LuYSrF8 (C2, monoclinic) / DD-PBE0 / calculated bandgap: 11.82 eV
delta-Al3Ni2 (P-3m1), (11-20) surface, 4.0 Å film / DFT-LDA / calculated bandgap: 0.00 eV
VTiO4 (Pmc21, orthorhombic) / HSE06 hybrid DFT / calculated bandgap: 2.30 eV
BiSc5 (Cmmm, orthorhombic), (010) surface, 13.9 Å film / HSE06 hybrid DFT / calculated bandgap: 0.00 eV
MgLiCsS2 (I-4m2, tetragonal), (100) surface, 8.3 Å film / DFT (PBEsol) / calculated bandgap: 3.05 eV
Ti2HfN2 (Immm, orthorhombic), (100) surface, 6.2 Å film / HSE06 hybrid DFT / calculated bandgap: 0.00 eV
PtIrB4 (Pmm2, orthorhombic) / vdW-DF2 / calculated bandgap: 0.00 eV
RuPdGa2 (P4/mmm), (110) surface, 6.5 Å film / HSEsol / calculated bandgap: 0.00 eV
Sn2Sr5, (001) film, about 8 Å thick, with Pb for the outermost Sn / HSEsol / calculated bandgap: 0.20 eV
C14 Laves phase Tc2Sc (P63/mmc, hexagonal), (10-10) surface, 4.5 Å film / r2SCAN meta-GGA / calculated bandgap: 0.00 eV [observed: bulk Tc2Sc (P63/mmc): band gap 0 eV (a metal, no gap)]
Zn3Co2Hf3 (P-62m, hexagonal), (10-10) surface, 11.6 Å film / HSE06 hybrid DFT / calculated bandgap: 0.00 eV
ZnHgMgS3 (Imm2, orthorhombic), (100) surface, 7.9 Å film / DFT (PBEsol) / calculated bandgap: 1.56 eV
Ni2CoCrS4 (P-42m, tetragonal) / DFT (PBEsol) / calculated bandgap: 0.00 eV
MgPb4Se5 (C2/m), (100) surface, 6.1 Å film / vdW-DF-C09 / calculated bandgap: 1.10 eV
BaSrCu6O8 (Immm) / HSE06 hybrid DFT (remark: doubtful) / calculated bandgap: 2.65 eV
Nb4SiBi2, (100) film, about 10 Å thick (on the ordered crystal's own axes), with Ti for the outermost Nb / HSE03 / calculated bandgap: 0.00 eV